Computed values

DFT (PBEsol) predicts that ZnHg3S2Se2 (space group C2) has a volume of 25.4 Å³/atom. vdW-DF gives Si substituting for Ru in RuB2 (space group Pmmn) (12.5% Si) an electronic DOS in a window of about ±0.4 eV centered on the Fermi energy of 0.265 states/eV per atom. DFT (r2SCAN) gives the (1 0 0) surface plane of Ba1 Ga3 Ni1 (space group I4mm) (8.8 Å thick film) a vacuum work function of 3.37 eV. HSE12+SOC predicts that a (110) film of HfTiNbSn (about 12 Å thick, with In for the outermost Sn) has a computed band gap E_g of 0.00 eV. DFT (r2SCAN) predicts that Ga-site Zn (Zn_Ga) in Cu3 Ga2 Y1 (space group P6/mmm) (1-in-12 replacement) has an energy of substitution of 0.28 eV. DFT (LDA) predicts that the (11-20) surface of SrZrPI (space group R3m) (8.1 Å film) has an E_vac − E_CBM of 2.66 eV. DFT (LDA) predicts that Mg-site Sc (Sc_Mg) in Mg1 O6 Pt3 (space group Cmmm) (1-in-4 replacement) (remark: doubtful: it includes the strain energy of another functional's geometry) has an energy of substitution of -1.90 eV. DFT (PBEsol) gives the (1 0 1) surface plane of Pt4 Ru1 W5 (space group P4/mmm) (10.8 Å thick film) a surface energy σ of 3.21 J/m2. MACE-MPA-0+D3(BJ) (machine-learned potential) gives Bi1 Si1 Te3 (space group P-31m) an elastic constant C44 of 16.27 GPa and a Voigt-Reuss-Hill Poisson ratio ν_VRH of 0.276. DFT (r2SCAN) gives La-site Nb (Nb_La) in rhombohedral lanthanum gallate (space group R-3c) (1-in-6 replacement) (remark: doubtful) a largest atomic spin magnetic moment of 1.200 μ_B. revTPSS predicts that Ir4 Nb1 Sn7 (space group Amm2) (middle pair) has an electronic DOS in a window of about ±0.4 eV centered on the Fermi energy of 0.388 states/eV per atom. r²SCAN-L gives HfTiS2Se2 (space group C2/m) a computed highest occupied to lowest unoccupied eigenvalue gap of 0.168 eV. DFT (r2SCAN) predicts that neutral H in an interstitial position (H_i) in Cd1 S1 Se4 Zn4 (space group I-4m2) (relative to the pure elements, supercell of 30 atoms) has an E_form of 2.43 eV. SevenNet-l3i5 (machine-learned potential) gives the (11-20) surface plane of Ba1 Cu2 Mg1 (space group R-3m) (6.8 Å thick film) a surface energy σ of 0.53 J/m2. hybrid DFT (HSE06) gives the (010) surface of Al4PAsSb2 (space group Cm) (10.4 Å film) a computed band gap E_g of 1.27 eV. DFT (PBEsol) predicts that a neutral O vacancy (V_O) in Al2 O1 Ti6 (space group Fm-3m) (relative to the pure elements, supercell of 36 atoms) has an E_form of 6.01 eV. PBEsol+SOC predicts that B2 C1 Co2 Tm1 (space group I4/mmm) has an electronic DOS in a window of about ±0.2 eV centered on the Fermi energy of 1.856 states/eV per atom, a largest atomic spin magnetic moment of 1.315 μ_B and a maximum absolute local orbital moment of 2.276 μ_B. r²SCAN+D3(BJ) gives a sheet of Lu2CCl2 (space group R-3m) (2 layers) a CBM effective mass of 0.33 m₀. LDA+U gives Cu-site Cd (Cd_Cu) in Cu2 I4 Zn1 (space group I-42m) (1-in-10 replacement) (remark: doubtful: the moment doesn't fit the electron count, so bands are partly filled on this k-mesh) a computed largest E_g near the Fermi energy of 1.530 eV and a computed highest occupied to lowest unoccupied eigenvalue gap of 0.000 eV. In the lab, Cu2 I4 Zn1 (I-42m) shows a band gap of 3.1 eV (film, optical absorption). DFT (r2SCAN) predicts that Co-site Ta (Ta_Co) in cobalt distannide (space group I4/mcm) (1-in-8 replacement) has a cell parameter a of 6.424 angstrom, a length of lattice vector c of 5.421 angstrom, an avg. dopant–NN distance (10 neighbors) of 2.810 angstrom and a relative change in volume per atom of 3.479 %. OFR2 predicts that YNi2Sb2 (space group P4/nmm) (remark: doubtful: it includes the strain energy of another functional's geometry) has a formation energy from the elements of -0.60 eV atom⁻¹. DFT (PBEsol) gives a neutral Pd vacancy (V_Pd) in Ba1 Ge2 Pd1 (space group R-3m) (relative to the pure elements, supercell of 52 atoms) an E_form of 1.95 eV. SevenNet-0 (machine-learned potential) gives Co-site Pt (Pt_Co) in C15 TiCo2 (space group Fd-3m) (1-in-16 replacement) an energy of substitution of -0.59 eV. r²SCAN+rVV10 gives a sheet of Br6 Hf1 Li2 (space group P-31m) (number of layers: 1) an E_vac − E_CBM of 3.82 eV.